BiTaO4 [C2/c] / PBE0@PBE / calculated direct band gap: 5.188 eV; vs experiment: BiTaO4 (P-1): band gap 2.77 eV (powder, UV-visible diffuse reflectance)
Ca3VO4 [Pm-3m] / r²SCAN / volume per atom: 12.7 Å³/atom
ClIn₂Sb [Pmn2₁], +1% strain applied along the [010] axis / TPSS / calculated direct band gap: 0.526 eV
BaSrZrSnO6 [F-43m] / GGA-PBE / calculated direct band gap: 4.401 eV
AsIn₅N₂P₂ [I4̄m2], +2% isotropic strain within the (001) plane / GGA-PBEsol / E_strained − E_unstrained: 4.798 meV per atom / mean in-plane stress (negative in compression): 1.789 GPa
rutile (titania), +1% strain applied along the [001] axis / revPBE / E_strained − E_unstrained: 1.188 meV per atom / uniaxial stress σ (positive in tension): 3.499 GPa
BGaIn₄Sb₆ [Cm] / rSCAN / N(E) within ~0.4 eV of E_F: 0.075 states/eV per atom
cubic silver(I) oxide [Pn3̄m] / PET-OMAD-S+D3(BJ) (machine-learned potential) / volume per atom: 16.9 Å³/atom; vs experiment: volume 17.50 Å³/atom (diffraction)
B2 YRh [Pm-3m] / SCAN (remark: doubtful) / N(E) within ~0.2 eV of E_F: 0.484 states/eV per atom / avg. Fermi velocity v_F: 5.323 10⁵ m/s
GaAlS3 [Cm] / GGA-PBE / volume per atom: 19.9 Å³/atom
BGaNSb [P6̄m2], same cell size and shape as AlBNSb / vdW-DF-cx (remark: without LO-TO splitting) / highest-frequency Γ mode without LO–TO splitting: 912 cm⁻¹
ordered Ge₀.₅Si₀.₅O₂ [Cmmm] / LDA / Voigt–Reuss–Hill shear modulus: 173.3 GPa / Young's modulus E in the Hill approximation: 433.3 GPa / Poisson's ratio from the Hill-averaged bulk and shear moduli: 0.250 / polycrystalline longitudinal elastic wave velocity v_l: 9.871 km/s / shear sound speed (polycrystalline): 5.697 km/s / θ_D^el: 921.3 K
EuRhSi₂Tl₂ [Imma] / PBE+U / largest atomic spin magnetic moment: 6.750 μB
wurtzite CdS [P63mc] / r²SCAN (remark: without LO-TO splitting) / highest-frequency Γ mode without LO–TO splitting: 295 cm⁻¹; vs experiment: CdS (F-43m): highest zone-centre phonon 246 cm⁻¹ (film, 4.1 nm, 100 K, in situ resonant Raman)
antifluorite Na2S [Fm-3m] / PBE+D3(BJ) / volume per atom: 22.2 Å³/atom; vs experiment: volume 23.39 Å³/atom (diffraction)
C₃Nb₂Ta [Immm], +1.5% isotropic strain within the (001) plane / SevenNet-0 (machine-learned potential) / E_strained − E_unstrained: 7.352 meV per atom / mean in-plane stress (negative in compression): 6.819 GPa
SiO₂ (silicon dioxide) [P6₄22], -1.2% isotropic strain within the (112̄0) plane / Vashishta (force field) / volume per atom: 13.1 Å³/atom; vs experiment: unstrained SiO2 (P6222): volume 13.23 Å³/atom (diffraction)
In2AlAs2Sb [Imm2], -2% uniaxial strain along [001] / CHGNet 0.3.0 (machine-learned potential) / volume per atom: 29.5 Å³/atom
SnGeSi2O8 [Pmmm] / r2SCAN+rVV10 (remark: doubtful: it includes the strain energy of another functional's geometry) / E_f: -2.36 eV/atom
Sr2HfTiO6 [Fm-3m], +0.8% biaxial strain in the (111) plane / GGA-PBE / E_strained − E_unstrained: 1.494 meV per atom / mean in-plane stress (negative in compression): 2.470 GPa
CoFe₂Mn₂Ni₃ [P4mm], +1.5% isotropic strain within the (001) plane / GGA-PBEsol / magnetic moment per atom: 1.10 μB/atom
zinc-blende gallium(III) nitride / PW91 / average ε_∞: 6.154 / n_∞ (orientational average): 2.481 / birefringence (n_e − n_o): 0.000; vs experiment: electronic permittivity 5.35 (zinc blende, single crystal, 300 K), refractive index 2.3 (zinc blende, infrared)
Li₂NbO₆Os [R3] / SevenNet-0 (machine-learned potential) / volume per atom: 10.7 Å³/atom
Na2Pt [P63/mmc] / GGA-PBEsol / mean distance to the closest neighbouring atom: 2.881 angstrom / cell parameter a: 4.882 angstrom / unit cell dimension c: 6.010 angstrom / average distance from the Na site to its first coordination shell: 3.106 angstrom